DFT results

| Crystal | Symmetry | System | Theory | Remark | Result | lab value |
|---|---|---|---|---|---|---|
| SnZn₄SiO₈ | C2/m | - | DFT (PBEsol) | - | mean radius of the first coordination shell around the zinc site 2.053 Å | - |
| AlGaSbAs | R3m | - | MACE-MPA-0 (machine-learned potential) | - | min. optical phonon freq. at Γ (imag. as negative) 55.36 1/cm | - |
| HfMoNbN3 | Imm2 | - | DFT (PBEsol) | - | cell volume per atom 10.7 A^3/atom | - |
| CrCo₄SiO₈ | C2 | - | PBE+U | - | largest atomic spin magnetic moment 2.700 Bohr magnetons | - |
| AlIn₂N₂Sb | Imm2 | - | PET-OMat-S (machine-learned potential) | - | cell volume per atom 19.6 A^3/atom | - |
| BST50 | Pm | -1.6% biaxial strain parallel to (100) | DFT (PBEsol) | - | longest Ti bond length in the first coordination shell 2.205 Å; out-of-plane strain normal to (100) 2.265 % | - |
| orthorhombic perovskite barium titanate | - | +1.2% biaxial strain parallel to (001) | DFT (PBEsol) | without LO-TO splitting | top zone-centre optical mode 511 1/cm | unstrained BaTiO3 (Amm2): highest zone-centre phonon 532 cm⁻¹ (Raman scattering) |
| barium zinc fluoride | Cmc2₁ | - | DFT (PBEsol) | - | min. optical phonon freq. at Γ (imag. as negative) 49.45 1/cm; average ε∞ 2.567; static refractive index n(0) averaged over directions 1.602 | refractive index 1.499 (at 1060 nm, least principal value) |